r2SCAN run on BePbZn₂S₄ in No. 121 finished: electron band mass = 0.75 mₑ
HSE12 run on Ti₁₀CdIn in No. 12 finished: average volume per atom = 18 Å3/atom
HSE06 run on Y₆WO₁₂ in No. 148, biaxial ε∥ = +3%, (112̄0) plane finished: calculated bandgap energy = 4.6 eV
vdW-DF2 run on BaSrSi in No. 216 finished: formation enthalpy = -0.4 eV atom⁻¹
r2SCAN run on Ti₂TaPd₃Ge₃ in No. 38 finished: crystallographic density Dx = 9.626 g/cc, mean NN distance = 2.550 angstrom, length of lattice vector a = 3.762 angstrom, unit-cell edge length b = 11.33 angstrom, unit-cell parameter c = 6.586 angstrom, average Ta-site bond length (11 nearest neighbors) = 2.868 angstrom
r2SCAN+D3(BJ) run on Ba₂LaTaO₆ in No. 12 finished: wavenumber of the lowest-lying optical phonon at the Brillouin zone centre (negative if imaginary) = 64.72 cm-1, average high-frequency dielectric constant = 4.319, isotropically averaged refractive index n(λ → ∞) = 2.078
PBEsol run on MgSc₂Zr in No. 123 finished: average volume per atom = 23 Å3/atom
optB86b-vdW run on Pd₂RhAl in No. 123 finished: formation enthalpy = -0.5 eV atom⁻¹
PET-MAD-S 1.6 (machine-learned potential) run on MgYZnGa in No. 216 finished: formation enthalpy = -0.4 eV atom⁻¹
PET-OMat-S (machine-learned potential) run on CsRbLiAlH₆ in No. 156 finished: formation enthalpy = -0.3 eV atom⁻¹
rigid-ion Morse (force field) run on MnNiO₂ in No. 65, under 4 GPa finished: wavenumber of the lowest-lying optical phonon at the Brillouin zone centre (negative if imaginary) = 141.8 cm-1
LDA run on Ba2ZnO2BrCl in Cm finished: average volume per atom = 22 Å3/atom
r2SCAN+rVV10 run on Ta₂Ti₃Mn in No. 166 finished: average volume per atom = 16 Å3/atom
PBEsol run on Rb5AuI4 in I4/mmm finished: electron band mass = 0.59 mₑ
MACE-MPA-0+D3(BJ) (machine-learned potential) run on Bi₄SSe₃Te₂ in No. 160 finished: average volume per atom = 30 Å3/atom
M11 run on aluminum arsenide in No. 136 finished: calculated minimum direct band gap = 6.546 eV; vs lab value: AlAs (zinc blende, F-43m): smallest direct gap 2.9 eV (photoresponse of surface barrier contact)